| Crystal | Space group | System | Theory | Remark | Result | experimental value |
|---|---|---|---|---|---|---|
| Ru<sub>2</sub>TiAl<sub>3</sub> | Amm2 | - | DFT (PBEsol) | doubtful: it relaxed to a cell whose proportions differ from the given one's by over 8% | enthalpy of formation -0.59 eV atom⁻¹ | - |
| Ba<sub>3</sub>NF<sub>3</sub> | Pm-3m | - | DFT (PBEsol) | - | extraordinary minus ordinary refractive index 0.000 | - |
| molybdenum(III) chloride | R-3c | - | hybrid DFT (HSE06) | - | net magnetization 0.00 μ_B/atom | - |
| CsRbS | P4<sub>2</sub>/mmc | - | mBJ | - | direction-averaged hole mass m<sub>h</sub> (harmonic mean) 2.829 m₀ | - |
| HfNiP | P-6m2 | - | r²SCAN-L | - | mean atomic volume 14.4 A^3/atom | - |
| KNaZnS<sub>2</sub> | C2/c | - | DFT (PBEsol) | - | enthalpy of formation -1.02 eV atom⁻¹ | - |
| Cd<sub>3</sub>Zn<sub>3</sub>S<sub>5</sub>Se | P3m1 | - | Stillinger-Weber (force field) | - | mean atomic volume 22.7 A^3/atom | - |
| strontium diphosphate | C2/m | - | DFT (r2SCAN) | - | mean atomic volume 14.7 A^3/atom | Sr2P2O7 (Pna21): volume 14.42 Å³/atom (diffraction) |
| KNa2LaI6 | R3 | - | r²SCAN+D3(BJ) | - | minimum optical phonon frequency ω<sub>min</sub> at the Γ point (imaginary modes negative) 31.45 cm^-1; mean high-frequency relative permittivity 3.307; long-wavelength index of refraction (isotropic average) 1.819; extraordinary minus ordinary refractive index 0.000 | - |
| VSnS2Se2 | P-3m1 | -1% biaxial strain in the (0001) plane | DFT (LDA) | - | net magnetization 0.16 μ_B/atom | - |
| Sr<sub>2</sub>PtRh<sub>3</sub> | R-3m | - | DFT (PBEsol) | - | minimum optical phonon frequency ω<sub>min</sub> at the Γ point (imaginary modes negative) 92.30 cm^-1; phonon contribution to the basal-plane electrical resistivity at room temperature 35.95 μΩ·cm; phonon-limited electrical resistivity ρ<sub>c</sub> at room temperature 28.00 μΩ·cm; electron-phonon coupling constant λ 0.535; electron mean free path at room temperature 5.718 nm | - |
| InGaAl2N4 | Cm, #8 | - | MACE-MPA-0 (machine-learned potential) | - | mean atomic volume 12.1 A^3/atom | - |
| HfCu3 | Pm-3m | - | rVV10 | - | electronic DOS in a window of about ±0.2 eV centered on the Fermi energy 1.024 states/eV per atom; Fermi velocity averaged over the Fermi surface 3.480 10⁵ m/s | - |
| Y<sub>3</sub>NbO<sub>7</sub> | Cmcm | - | SevenNet-l3i5 (machine-learned potential) | - | mean atomic volume 13.5 A^3/atom | - |
| D022 TaNi<sub>3</sub> | - | -2.4% (001) biaxial strain | hybrid DFT (HSE06) | - | mean atomic volume 11.6 A^3/atom | unstrained TaNi3 (I4/mmm): volume 12.26 Å³/atom (diffraction) |
| PdPtAuCu<sub>2</sub> | Cm | - | DFT (PBEsol) | - | enthalpy of formation -0.07 eV atom⁻¹ | - |
| In2Al2PSb3 | R3m | -1% biaxial strain in the (0001) plane | DFT (PBEsol) | - | minimum optical phonon frequency ω<sub>min</sub> at the Γ point (imaginary modes negative) 27.12 cm^-1 | - |
| LuRu<sub>2</sub>RhB<sub>2</sub> | Cmmm | - | DFT (PBEsol) | - | electronic DOS in a window of about ±0.2 eV centered on the Fermi energy 0.528 states/eV per atom; Hill-averaged shear modulus G<sub>H</sub> 120.3 GPa; isotropic Young's modulus in the Voigt–Reuss–Hill (VRH) scheme 309.9 GPa; intraband plasma frequency ω<sub>p</sub> (isotropic average) 4.183 eV; direction-averaged resistivity scaling figure of merit (ρ<sub>0λ</sub>) 12.52 10⁻¹⁶ Ω m²; isotropic Poisson ratio (VRH) 0.287 | - |
| Pb2SiO4 | I4/mmm | - | HISS | - | minimum optical phonon frequency ω<sub>min</sub> at the Γ point (imaginary modes negative) -108.8 cm^-1 | - |
| Ca<sub>2</sub>MgNAs | P4/mmm | - | SevenNet-0 (machine-learned potential) | - | incompressibility 72 GPa | - |
| Lu<sub>3</sub>TaN<sub>4</sub> | Cmmm | - | OFR2 | - | electronic DOS in a window of about ±0.2 eV centered on the Fermi energy 0.214 states/eV per atom | - |
| Ca2SbI | R-3m | - | hybrid DFT (HSE06) | - | calculated minimum direct energy gap 2.190 eV; direction-averaged hole mass m<sub>h</sub> (harmonic mean) 0.488 m₀ | - |
| Ti<sub>3</sub>MoAl<sub>2</sub> | P4/mmm | - | DFT (PBEsol) | - | electronic DOS in a window of about ±0.2 eV centered on the Fermi energy 0.639 states/eV per atom; Hill-averaged shear modulus G<sub>H</sub> 55.14 GPa; isotropic Young's modulus in the Voigt–Reuss–Hill (VRH) scheme 145.5 GPa; elastic modulus C<sub>11</sub> 198.8 GPa; elastic modulus C<sub>12</sub> 120.3 GPa; elastic modulus C<sub>13</sub> 99.68 GPa | - |
| CuSiPS | R3m | - | mBJ+SOC | - | calculated minimum direct energy gap 1.232 eV | - |